Simulation summary

BSF in #160, at the lattice parameters of BSeF
functional: HSE06+BSE
binding energy of the lowest direct exciton: 0.782 eV
refractive index at 589 nm with excitons: 2.216

Ga2O3 in Pbcn
functional: GGA-PBEsol
static dielectric constant: 16.6
lab value: Ga2O3 (C2/m): static permittivity = 9.8

scheelite-type BaMoO4, under biaxial strain of -1.5% in the (001) plane
functional: r²SCAN
energy relative to the unstrained cell: 2.625 meV/atom
mean in-plane stress, positive in tension: -1.702 GPa

MoNi5 in #65
functional: HSE06
volume: 11.2 Å³/atom

TaWCo4 in #65
functional: vdW-DF2
remark: doubtful: it includes the strain energy of another functional's geometry
formation energy: 0.12 eV/atom

Y3Sb2Te in #164
functional: GGA-PBEsol
lowest optical phonon at the zone centre (negative if imaginary): 82.92 cm⁻¹
resistivity from phonons at 300 K (in the basal plane): 20.47 μΩ cm
resistivity from phonons at 300 K (along c): 23.55 μΩ cm
electron-phonon coupling constant λ: 0.225
electrons' mean free path at 300 K: 11.79 nm

BaCu2Al in #12
functional: HSE06
volume: 23.5 Å³/atom

D019 MoCo3 in #194
functional: GGA-PBEsol
lowest optical phonon at the zone centre (negative if imaginary): 139.7 cm⁻¹

CdHgS2 in #115
functional: CHGNet 0.3.0 (machine-learned potential)
lowest optical phonon at the zone centre (negative if imaginary): 24.79 cm⁻¹

VFe4Pd in #216, at the lattice parameters of NbFe4Pd
functional: PBEsol+DMFT
largest lasting moment of a d shell in the paramagnet: 1.601 μB
largest instantaneous moment of a d shell: 2.304 μB
mass enhancement of the quasiparticles: 3.783

Mg2Cd3Se2Te3 in #44, P = 2 GPa
functional: GGA-PBEsol
volume: 29.9 Å³/atom

La2O2BrI in #99
functional: rVV10
highest zone-centre vibration of the computed cell: 509.6 cm⁻¹

CsAgSnCl6 in #149
functional: GGA-PBEsol
formation energy: -1.16 eV/atom

Rb2NaZrOF5 in #107
functional: SevenNet-l3i5 (machine-learned potential)
shear modulus (Hill average): 19.35 GPa
Young's modulus (Hill average): 48.94 GPa
elastic constant C11: 58.70 GPa
elastic constant C12: 24.34 GPa
elastic constant C13: 22.93 GPa
elastic constant C33: 54.31 GPa

Ag5Zn in #187
functional: r²SCAN
density: 9.951 g/cm³
mean distance to the nearest neighbour: 2.818 Å
lattice constant a: 2.893 Å
lattice constant c: 13.92 Å
mean distance from the Ag site to its 12 nearest neighbours: 2.888 Å

orthorhombic tridymite (SiO2) in #20
functional: HSE06
volume: 15.5 Å³/atom
lab value: volume = 15.08 Å³/atom (diffraction)

Sr4Bi2O in #107
functional: GGA-PBEsol
remark: doubtful
static dielectric constant: 22.5

Sn3Ge2C in #119, +2% uniaxial deformation along [001]
functional: HSE06
theoretical band gap: 0.00 eV

SiCN2 in #31
functional: r²SCAN
lowest optical phonon at the zone centre (negative if imaginary): 161.8 cm⁻¹
mean electronic relative permittivity: 5.136
long-wavelength refractive index (mean over directions): 2.266

Heusler MnFe2Si, +1.5% uniaxial deformation along [001]
functional: AM05
net magnetic moment: 0.75 μB/atom
lab value: unstrained MnFe2Si (Fm-3m): saturation moment per atom = 0.525 μB (magnetization)

AuLi2Zn in #216
functional: LAK
formation energy: -0.41 eV/atom

B2CSe in #122
functional: MACE-MPA-0 (machine-learned potential)
remark: without LO-TO splitting
highest zone-center phonon frequency: 753 cm-1

MgZnSe2 in #31
functional: r²SCAN
lowest optical phonon at the zone centre (negative if imaginary): 51.03 cm⁻¹

AgTaF6 in #166
functional: GW (G₀W₀@HSE06)
theoretical smallest direct gap: 8.001 eV